crystal, space group, system, theory, result, expt.
Li2CrMoO4, Imma, -, r2SCAN+U, net spin moment 0.00 Bohr magnetons per atom, -
hexagonal Ca3 Li2 Pb3 Pd1, P-6m2, -, r2SCAN meta-GGA, mean atomic volume 24.9 A^3/atom, -
monoclinic B2 Ca1 O4, C2, -, r2SCAN+rVV10, mean atomic volume 10.8 A^3/atom, B2 Ca1 O4 (Pccn): volume = 10.35 Å³/atom (diffraction)
trigonal K1 Li5 Se3, P3m1, -, r2SCAN+rVV10, crystal density 3.01 g/cm^3; energy relative to competing phases 75 meV per atom; cohesive energy of the solid 3.25 eV/atom, -
orthorhombic Cs2 F2 O4 Os1, Cmc21, -, r2SCAN meta-GGA, mean atomic volume 19.6 A^3/atom, -
tetragonal As1 Li1 Zn1, P4/nmm, -, r2SCAN meta-GGA, crystal density 4.69 g/cm^3; energy relative to competing phases 75 meV per atom; cohesive energy of the solid 2.52 eV/atom, "As1 Li1 Zn1 (zincblende, F-43m): density = 4.58 g/cm³"
monoclinic P2 S1 Se2, C2, -, derived from perturbation theory for the dielectric response (r2SCAN), difference between the in-plane principal refractive indices 0.336, -
Na2TiS3, C2/m, -, r2SCAN+rVV10, low-frequency dielectric constant 33.2, -
Na8Ga26N25, P3m1, "wavelength: 633, thickness: 10", r2SCAN meta-GGA, minimum plasma energy over polarizations 0.00 eV; ratio of the second-largest to the largest principal plasma energy 1; spectral width of the transparent region above the lowest plasmon frequency 1.01 eV; optical reflectance for 633 nm light 10 %; quasi-static Q_LSPR (−ε1/ε2) at 633 nm 0.00; color coordinate L* 28, -
SrCu2GeAs, I4mm, -, DFT (PBEsol), 300 K nanowire resistivity for a square cross section 8 nm on a side 35.7 μΩ cm, -
orthorhombic Ag2 Ca3 Li1 P3, Amm2, -, r2SCAN meta-GGA, electron effective mass 0.25 mₑ, -
SiBr2Cl4, P1, -, HSE06 hybrid DFT, computed band gap Eg 2.22 eV, -
trigonal Au1 Ge1 H1 K1, P3m1, -, isotropic Eliashberg theory in PBEsol, isotropic Eliashberg Tc 1.1 K, -
Mg2RuH2, I4/mmm, -, r2SCAN meta-GGA, net spin moment 0.00 Bohr magnetons per atom, -
triclinic O6 Pb1 Sr1 Te2, P1, -, r2SCAN meta-GGA, mean atomic volume 18.2 A^3/atom, -
rhombohedral Ce5 O13 Sm2, R3m, -, r2SCAN meta-GGA, optical permittivity ε_opt 6.00; min. optical phonon freq. (Γ point) 35 cm⁻¹; maximum zone-center phonon frequency with LO-TO splitting 616 cm⁻¹; average frequency of the IR-active modes 209 cm⁻¹, -